Within DFT-PBEsol, CdCu3O4 [No. 221] is found to have a computed band gap Eg of 0.00 eV.
PdFePt3Ni3 [No. 115] was studied in DFT-PBEsol, where its computed band gap Eg equals 0.00 eV.
MgCdC12 [No. 191] (P = 5 GPa) was studied in DFT-PBEsol, where its computed band gap Eg equals 0.00 eV.
Cd2SSe [No. 156] (constrained to the Hg2SSe lattice) was studied in DFT-PBEsol, where its computed band gap Eg equals 0.61 eV.
Ag8S [No. 71] (initially of Imm2 symmetry) was studied in DFT (LDA), where its computed band gap Eg equals 0.00 eV.
Within DFT (r2SCAN), AgCuIn2 [No. 156] is found to have a computed band gap Eg of 0.00 eV.
Within HSEsol, Sn3PtS8 [No. 164] is found to have a computed band gap Eg of 1.32 eV.
Within HSE06@PBE, WMoO6 [Pmm2] is found to have a computed band gap Eg of 1.83 eV.
As measured, SnO2 (P42/mnm) has a band gap of 3.6 eV (300 K, optical). tin dioxide [No. 154] was studied in DFT (r2SCAN), where its computed band gap Eg equals 2.40 eV.
Within DFT-PBEsol, HZO [No. 4] is found to have a computed band gap Eg of 3.68 eV.
GaAlAs2 [No. 26] was studied in HSE06@PBE, where its computed band gap Eg equals 1.75 eV.
Within DFT-PBE, ZnTiNSb [No. 156] is found to have a computed band gap Eg of 0.00 eV.
LiCuO2 [No. 12] (P = 2.5 GPa) was studied in DFT-PBEsol, where its computed band gap Eg equals 0.28 eV.
A two-dimensional (2D) nanosheet of SnBiSbTe4 was studied in PW91, where its computed band gap Eg equals 0.69 eV.
Within HSE06@PBE, defect chalcopyrite zinc thiogallate (+2% (001) biaxial strain, out-of-plane dimension fixed) is found to have a computed band gap Eg of 3.27 eV.
Within HSE06@PBE, PbZnZr2O6 [No. 123] (remark: doubtful: the step to a band edge, which was taken from another method's bands, may not hold here) is found to have a computed band gap Eg of 1.14 eV.
NaAgCl2 [No. 123] (ε_biax = +1.6% in the (110) plane) was studied in GW (G0W0@PBE), where its computed band gap Eg equals 2.93 eV.
Measurements on unstrained CrSb2 (marcasite, Pnnm) find a band gap of 0.07 eV. Within DFT (r2SCAN), chromium diantimonide [No. 43] (ε_biax = -3% in the (010) plane) is found to have a computed band gap Eg of 0.00 eV.
In experiments on unstrained CsSnCl1.5Br1.5 (alloy, Pm-3m), the band gap is 2.26 eV (diffuse reflectance). Within HSE06@PBE, Cs2Sn2Cl3Br3 [No. 99] (uniaxial strain ∥ [100]: +0.8%) is found to have a computed band gap Eg of 1.11 eV.
Within SCAN, Na4AsBr [No. 139] (ε_biax = -1% in the (001) plane) is found to have a computed band gap Eg of 0.20 eV.
Within HSE06@PBE, tungsten triselenide [No. 130] is found to have a computed band gap Eg of 0.94 eV.
In the lab, GaAl2N3 (alloy, P63mc) shows a band gap of 4.87 eV (film, optical transmittance and reflectance). Within DFT (LDA), GaAl2N3 [No. 156] is found to have a computed band gap Eg of 3.02 eV.
Au5HCl4 [I4/mmm] (at 1.5 GPa) was studied in B3LYP, where its computed band gap Eg equals 1.26 eV.
Mo3SiO4 [No. 44] was studied in DFT-PBEsol, where its computed band gap Eg equals 0.00 eV.